According to DFT-PBEsol, Fe3Co2 [I4/mmm] (+1.5% biaxial strain in the (001) plane) has a magnetization M of 2.3 μB/atom. At the MACE-MPA-0+D3(BJ) (machine-learned potential) level, anatase-type SnO2 [I41/amd] shows a V/N of 14 A^3/atom. Measurements on SnO2 (P42/mnm) find a volume of 11.91 Å³/atom (diffraction). According to DFT-PBE, WMoAl10 [P312] (at p = 4 GPa) has a density of states within about 0.4 eV of the Fermi energy of 0.176 states/eV per atom. At the DFT-PBE level, Mn3CuAu2Sn2 [Amm2] shows a maximum first-shell Au–neighbour separation r_max of 3.101 Å. At the DFT (LDA) level, ScInAlN3 [P3m1] shows a hole conductivity effective mass (directional harmonic mean) of 0.705 m_e, a shear modulus (VRH average) of 134.8 GPa, an E_VRH of 337.5 GPa, a C11 of 428.2 GPa and a C12 of 142.6 GPa. According to PET-MAD-S 1.6 (machine-learned potential), Sc2InAlN4 [Pmmm] (at p = 5 GPa) has a V/N of 11 A^3/atom. According to DFT-HSE06, Sr2RuNbO6 [P4/mbm] has a magnetization M of 0.1 μB/atom. According to GW (G₀W₀@PBE), galena (lead sulphide) [Fm-3m] has a computed minimum direct band gap of 0.517 eV. In the lab, it shows a smallest direct gap of 0.41 eV (rocksalt, 300 K, direct). At the HSE06@PBE level, BaSrZrSnO6 [F-43m] (+1.6% biaxial (001) strain at constant perpendicular cell length) shows a computed minimum direct band gap of 5.791 eV. According to DFT-PBEsol, W3MoO12 [Amm2] (-3% uniaxial strain along [100], other dimensions held) has a tension-positive uniaxial stress of -10.39 GPa. At the DFT-PBEsol level, CeRhCd2In3 [P-4m2] shows an enthalpy of formation of -0.3 eV atom⁻¹. According to MACE-MPA-0 (machine-learned potential), PdAg [Pm] has an enthalpy of formation of 0.0 eV atom⁻¹. According to WC, Ge2STe [Pm] (sheared by +4.5% between the [001] and [010] axes) (remark: without LO-TO splitting) has a highest phonon wavenumber at q = 0 (without LO–TO splitting) of 235 cm^-1. At the WC level, anatase titania shows a V/N of 11 A^3/atom. When it is measured, the volume is 11.17 Å³/atom (diffraction). At the DFT-PBEsol level, B4N3P [Cm] shows an effective mass of electrons of 0.43 m_e. At the DFT-PBE level, a two-dimensional crystal of molybdenum(IV) selenide shows a lowest q = 0 optical phonon frequency ν_opt (minus sign if imaginary) of 162.2 cm^-1.